Simulation summary

- TiNbSi<sub>4</sub> (space group #38): r²SCAN N(E) within ~0.2 eV of E<sub>F</sub> 0.365 states/eV per atom
- BaSnO2S (space group P4/mmm), at 8 GPa: GGA-PBE (remark: doubtful) N(E) within ~0.2 eV of E<sub>F</sub> 0.054 states/eV per atom
- TiNiSi<sub>4</sub> (space group #123): GGA-PBEsol N(E) within ~0.2 eV of E<sub>F</sub> 0.353 states/eV per atom, isotropic shear modulus μ (Hill approximation) 98.39 GPa, VRH Young's modulus 241.9 GPa, stiffness matrix element C11 242.5 GPa, stiffness matrix element C12 93.40 GPa, stiffness matrix element C13 100.4 GPa
- SbScSeTe<sub>2</sub> (space group #160): PBE+D3(BJ) (remark: doubtful) N(E) within ~0.2 eV of E<sub>F</sub> 0.022 states/eV per atom
- Th2SbO2I (space group P4mm), on the lattice of Th2AsO2I: GGA-PBEsol N(E) within ~0.2 eV of E<sub>F</sub> 0.094 states/eV per atom, isotropic shear modulus μ (Hill approximation) 56.32 GPa, VRH Young's modulus 137.5 GPa, stiffness matrix element C11 173.1 GPa, stiffness matrix element C12 71.66 GPa, stiffness matrix element C13 58.72 GPa
- C15 NbCr2 (space group Fd-3m): revPBE N(E) within ~0.2 eV of E<sub>F</sub> 1.117 states/eV per atom
- ZrNi<sub>4</sub>Ag (space group #216), cell parameters taken from ZrNi<sub>4</sub>Zn: GGA-PBE N(E) within ~0.2 eV of E<sub>F</sub> 0.628 states/eV per atom
- RuNiAl2 (space group P4/mmm), at 6 GPa: vdW-DF N(E) within ~0.2 eV of E<sub>F</sub> 0.336 states/eV per atom
- In<sub>4</sub>GaSb<sub>5</sub> (space group #160): GGA-PBE (remark: doubtful) N(E) within ~0.2 eV of E<sub>F</sub> 0.033 states/eV per atom
- NiMn (space group #166): r²SCAN (remark: doubtful) N(E) within ~0.2 eV of E<sub>F</sub> 1.556 states/eV per atom, average electron speed at the Fermi level 2.911 10⁵ m/s
- L12-ordered Cu<sub>3</sub>Ag, -1% (001) biaxial strain: rVV10 N(E) within ~0.2 eV of E<sub>F</sub> 0.279 states/eV per atom
- Ru<sub>5</sub>Ni (space group #187), cell parameters taken from Ru<sub>5</sub>Pt: GGA-PBE N(E) within ~0.2 eV of E<sub>F</sub> 1.045 states/eV per atom
- NiRu (space group #123), cell parameters taken from NiFe: GGA-PBE N(E) within ~0.2 eV of E<sub>F</sub> 1.238 states/eV per atom, maximum local spin moment 0.000 μ_B
- Y<sub>2</sub>TlP<sub>3</sub> (space group #187), cell parameters taken from Y<sub>2</sub>InP<sub>3</sub>: WC N(E) within ~0.2 eV of E<sub>F</sub> 0.272 states/eV per atom
- half-Heusler MnAuSb, cell parameters taken from MnPtSb: GGA-PBE N(E) within ~0.2 eV of E<sub>F</sub> 0.483 states/eV per atom, average electron speed at the Fermi level 4.648 10⁵ m/s, spin polarization P close to the Fermi level -42.98 %, maximum local spin moment 4.039 μ_B, direction-averaged ω<sub>p</sub> 4.437 eV, directionally averaged resistivity–mean free path product 16.79 10⁻¹⁶ Ω m² [experiment: unstrained MnAuSb (F-43m): ordered moment 4.2 μB (for Mn)]
- CdSiNCl (space group #156): rev-vdW-DF2 N(E) within ~0.2 eV of E<sub>F</sub> 0.282 states/eV per atom
- ZnSnS<sub>2</sub> (space group #129), external pressure of 2 GPa: rVV10 N(E) within ~0.2 eV of E<sub>F</sub> 0.254 states/eV per atom
- MgHfHg<sub>6</sub> (space group #187): GGA-PBE N(E) within ~0.2 eV of E<sub>F</sub> 0.500 states/eV per atom
- BaScInSi<sub>2</sub> (space group #65), -2.4% (001) biaxial strain: GGA-PBE N(E) within ~0.2 eV of E<sub>F</sub> 0.569 states/eV per atom, mean biaxial stress (tension positive) -1.423 GPa
- Zr<sub>2</sub>Nb<sub>3</sub>N<sub>5</sub> (space group #166), external pressure of 20 GPa: GGA-PBE N(E) within ~0.2 eV of E<sub>F</sub> 0.395 states/eV per atom
- HfScN<sub>2</sub> (space group #129): r²SCAN N(E) within ~0.2 eV of E<sub>F</sub> 0.219 states/eV per atom
- RhPtCu<sub>6</sub> (space group #187): GGA-PBEsol N(E) within ~0.2 eV of E<sub>F</sub> 0.573 states/eV per atom
- Zr<sub>2</sub>CN (space group #123), [001] axis strained by +3%, remaining dimensions unchanged: r²SCAN N(E) within ~0.2 eV of E<sub>F</sub> 0.247 states/eV per atom, average electron speed at the Fermi level 8.285 10⁵ m/s, E<sub>strained</sub> − E<sub>unstrained</sub> 16.26 meV atom⁻¹, uniaxial tensile stress (negative in compression) 13.06 GPa
- CaCu5-type YNi<sub>5</sub>: WC N(E) within ~0.2 eV of E<sub>F</sub> 1.024 states/eV per atom, spin polarization P close to the Fermi level -20.28 %, maximum local spin moment 0.343 μ_B